Computed values

monoclinic AlIn5P6 (aluminum indium phosphide) (Cm) was studied in SevenNet-l3i5 (machine-learned potential), where its volume equals 25.5 Å³/atom. wurtzite zinc monoselenide (biaxially strained by -0.75% in the (0001) plane) was studied in rSCAN, where its volume equals 22.3 Å³/atom. Experimentally, unstrained ZnSe (P63mc) has a volume of 22.39 Å³/atom (diffraction). Within rev-vdW-DF2, trigonal ReNbTe4 (rhenium niobium telluride) (P3m1) is found to have a volume of 25.9 Å³/atom. Within DFT (PBE), tetragonal ordered Hf0.5Zr0.5Si0.5Ge0.5O4 (I-4m2) (under uniaxial strain of +3% in the [110] direction) is found to have a volume of 11.6 Å³/atom. Within PET-MAD-S 1.6 (machine-learned potential), Nb3W3Al2 (Pmm2) is found to have a volume of 16.3 Å³/atom. Within DFT (PBEsol), rhombohedral ordered AlP0.5As0.5 (R3m) is found to have a volume of 21.7 Å³/atom. rhombohedral ordered TiAl0.5Ga0.5O3 (R3) was studied in DFT (PBEsol), where its volume equals 9.8 Å³/atom. Within DFT (PBEsol), layered hexagonal scandium(III) nitride (initial space group P63/mmc) is found to have a volume of 13.1 Å³/atom. In experiments on ScN (Fm-3m), the volume is 10.94 Å³/atom (diffraction). Within GFN1-xTB (tight binding), monoclinic Ga5AlP6 (gallium aluminum phosphide) (Cm) (biaxially strained by +1.5% in the (001) plane) is found to have a volume of 22.7 Å³/atom. Within rigid-ion Morse (force field), orthorhombic titanium orthosilicate (TiSiO4) (Cmmm) (under uniaxial strain of +4.5% in the [001] direction) is found to have a volume of 9.5 Å³/atom. cubic La2CoZrO6 (lanthanum cobalt zirconium oxide) (Fm-3m) was studied in MACE-MPA-0 (machine-learned potential) (remark: not the ground state), where its volume equals 13.3 Å³/atom. monoclinic Mg10TlGa intermetallic (C2) was studied in DFT (PBE), where its volume equals 22.5 Å³/atom. hexagonal NaSn2AsBr2 (P-6m2) was studied in DFT (PBEsol), where its volume equals 27.5 Å³/atom. rhombohedral CaPbPt3O8 (calcium lead platinum oxide) (R3m) was studied in SevenNet-0 (machine-learned potential), where its volume equals 14.2 Å³/atom. Within DFT (PBEsol), tetragonal Sr3Hf2NbO9 (strontium hafnium niobium oxide) (P4/mmm) is found to have a volume of 13.5 Å³/atom. orthorhombic copper(I) gallium oxide (CuGaO2) (Cmc2_1) (under uniaxial strain of +0.8% in the [001] direction) was studied in rev-vdW-DF2, where its volume equals 11.8 Å³/atom. Experiment gives unstrained CuGaO2 (R-3m) a volume of 11.32 Å³/atom (diffraction).